Computed values

PET-OMAD-S (machine-learned potential) gives a neutral aluminum vacancy (VAl) in AlZn (space group R-3m) (supercell of 50 atoms, under zinc-rich conditions) an E_form of 0.5 eV.

r2SCAN gives a neutral oxygen vacancy (VO) in ReKO4 (space group C2/c) (supercell of 24 atoms) a calculated energy gap between occupied and unoccupied states of 2.320 eV.

r²SCAN+rVV10 gives a sheet of β-InSe (space group P63/mmc) (2 layers) an electron affinity of 4.5 eV. When InSe (layered, R3m) is measured, the electron affinity is 4.45 eV (few layers).

r2SCAN predicts that a (001)-oriented epsilon-FeSi surface (space group P213) (slab thickness = 11.1 Å) (remark: doubtful) has a ⟨d_NN⟩ of 2.270 angstrom, an extent of the slab's atomic coordinates along the surface normal of 9.584 angstrom and a shortest interatomic distance d_min of 2.251 angstrom.

AM05 predicts that a (110)-oriented Zn3SO2 surface (space group Cmc21) (slab thickness = 15.3 Å) (remark: doubtful: it includes the strain energy of another functional's geometry) has an E_surf of 0.7 J/m2.

LDA predicts that a neutral tantalum vacancy (VTa) in TaZrC2 (space group R-3m) (supercell of 28 atoms) has a density of electronic states g(E) within roughly 0.4 eV on either side of the Fermi level of 0.260 states/eV per atom.

PBE+D3(BJ) predicts that chlorine replacing tellurium (ClTe) in Bi2TeI (space group R-3m) (x_Cl = 25%) has a calculated energy gap between occupied and unoccupied states of 0.000 eV.

PBEsol predicts that the (11-20) surface of K2PtC2 (space group P-3m1) (5.1 Å film) has an E_surf of 0.3 J/m2.

PET-OMat-S (machine-learned potential) predicts that the (101) surface of Ta2Co (space group I4/mcm) (3.9 Å film) has an E_surf of 2.7 J/m2.

MACE-MPA-0 (machine-learned potential) gives Cu3Co2 (space group R-3m) a VRH shear modulus G of 70.04 GPa, a VRH-averaged elastic modulus E of 183.0 GPa, a single-crystal elastic constant C11 of 291.7 GPa, a single-crystal elastic constant C12 of 127.6 GPa, a single-crystal elastic constant C13 of 76.99 GPa and a single-crystal elastic constant C33 of 275.8 GPa.

PET-OMat-S (machine-learned potential) predicts that a (100)-oriented orthorhombic MgSiN2 surface (slab thickness = 10.6 Å) has an E_surf of 1.9 J/m2.

PBE predicts that a (10-10)-oriented ordered Sn0.25Si0.75 surface (space group P-3m1) (3.5 Å film with H-terminated surfaces) has a film thickness t between the outermost non-hydrogen atom centers of 1.451 angstrom and a minimum pair distance r_min (H atoms omitted) of 2.358 angstrom.

HSE06@PBE gives SnCaSr (space group Pnma) a calculated bandgap of 0.6 eV.

PBEsol gives a (11-20)-oriented ordered AlP0.5As0.5 surface (space group R3m) (slab thickness = 17.9 Å) an electron affinity of 4.5 eV.

PBE predicts that a (100)-oriented CuTi surface (space group Pnma) (slab thickness = 5.2 Å) has a density of electronic states g(E) within roughly 0.2 eV on either side of the Fermi level of 1.600 states/eV per atom.

PBE predicts that CdPb2As2 (space group Cmc21) has a bulk modulus B of 36 GPa.

revPBE predicts that Al2NiRh (space group P4/mmm) has a calculated bandgap of 0.0 eV.

LDA predicts that fluorine replacing oxygen (FO) in a sheet of SnO (x_F = 25%) has a work function φ of 3.3 eV.

HSE06 gives a free-standing 2D crystal of ordered GaTe0.5Se0.5 (space group R3m) (3-layer) (remark: doubtful) an electron affinity of 3.5 eV.

PBEsol predicts that a neutral carbon vacancy (Vac_{C}) in cubic VC (supercell of 32 atoms, under carbon-rich conditions) has an E_form of -0.5 eV.

PBE gives the (11-20) surface of LiScS2 (space group P-6m2) (8.7 Å film) an electron affinity of 3.5 eV.

LDA predicts that o-RuZrP (remark: doubtful: it includes the strain energy of another functional's geometry) has a formation enthalpy of -1.2 eV atom⁻¹.

PBEsol gives a neutral C-on-Ge antisite (next to 1 C) in Si6Ge3CSn2 (space group P1) (36-atom cell) (remark: doubtful: the result may have an error that comes from the set-up or the analysis) a mean radial displacement of the defect's first coordination shell (positive outward) of -0.439 angstrom.

PBEsol predicts that tin replacing lead (SnPb) in TaPb2ScO6 (space group Pmm2) (1/8 substitution) has a unit cell dimension a of 4.011 angstrom, a b lattice parameter of 8.108 angstrom, a c lattice constant of 4.165 angstrom, an average bond length at the dopant site (6 nearest neighbors) of 2.550 angstrom and a volume change per atom of 0.015 %.